DFT results

- PSr (P-62m, no. 189): r2SCAN+rVV10 net magnetic moment 0.00 μB/atom
- ClScTe (Pmmn, no. 59): r2SCAN+rVV10 net magnetic moment 0.00 μB/atom
- Ba2KSi3Zn3 (P-62m, no. 189): PBE net magnetic moment 0.00 μB/atom
- O9Ta7Ti2 (P4/mmm, no. 123): PBE net magnetic moment 0.00 μB/atom
- Ba2BiMnO6 (Fm-3m, no. 225): r2SCAN+U net magnetic moment 0.00 μB/atom
- CrO7V2 (P-1, no. 2): r2SCAN (remark: the magnetic order is undecided) net magnetic moment 0.20 μB/atom
- P3Ti4 (I-43d, no. 220): r2SCAN net magnetic moment 0.00 μB/atom
- AgKSe (Cmcm, no. 63): PBE net magnetic moment 0.00 μB/atom
- Ag3Sb (I4/mmm, no. 139): r2SCAN net magnetic moment 0.00 μB/atom
- F6HfHg2 (C2/c, no. 15): r2SCAN+rVV10 net magnetic moment 0.00 μB/atom
- RbTl4Br5 (P3m1): r2SCAN net magnetic moment 0.00 μB/atom
- Br6Li2Po (P-31m, no. 162): r2SCAN+rVV10 net magnetic moment 0.00 μB/atom
- BKS6Si2 (P1, no. 1): r2SCAN net magnetic moment 0.00 μB/atom
- Ag4PbSnTe4 (P4mm, no. 99): HSEsol net magnetic moment 0.00 μB/atom
- K2AuAs (Cmcm): r2SCAN+rVV10 net magnetic moment 0.00 μB/atom
- cesium manganese chloride (CsMnCl3) (P6_3/mmc, no. 194): r2SCAN+U net magnetic moment 0.00 μB/atom
- MnO (P42/mnm): r2SCAN net magnetic moment 0.00 μB/atom
- BaC4CdCu2N4 (P4/mmm, no. 123): r2SCAN net magnetic moment 0.00 μB/atom
- B2HLiNb (Pmmn, no. 59): r2SCAN net magnetic moment 0.00 μB/atom
- Mg7S11Zr2 (C2/m, no. 12): PBEsol net magnetic moment 0.00 μB/atom
- TiVRh4Ga2 (P4/mmm): PBE net magnetic moment 0.24 μB/atom
- GePtS (Pmn2_1, no. 31): r2SCAN net magnetic moment 0.00 μB/atom
- Mn5P2Te2 (P-3m1, no. 164): HSE06 net magnetic moment 0.00 μB/atom
- CeLi2N2 (P-3m1, no. 164): r2SCAN net magnetic moment 0.00 μB/atom
- Ba2CoLa2O12Te2 (R-3, no. 148): r2SCAN+U net magnetic moment 0.00 μB/atom; vs expt.: saturation moment per atom 0.1105 μB (powder, in a saturating field, 1.3 K, pulsed-field magnetisation)
- I2Mn2Te (Cc, no. 9): r2SCAN net magnetic moment 0.00 μB/atom
- Ag2BaSe4Si (I222, no. 23): r2SCAN+rVV10 net magnetic moment 0.00 μB/atom
- CClN2S2 (P2_1/c, no. 14): r2SCAN+D4 net magnetic moment 0.00 μB/atom
- Al3La2Os9Y4 (R-3m, no. 166): r2SCAN net magnetic moment 0.24 μB/atom
- MnO4Sn (P2/c, no. 13): r2SCAN net magnetic moment 0.00 μB/atom
- AsCrNb (Pnma, no. 62): PBE net magnetic moment 0.57 μB/atom
- Na2SiZn (Cmcm, no. 63): r2SCAN net magnetic moment 0.00 μB/atom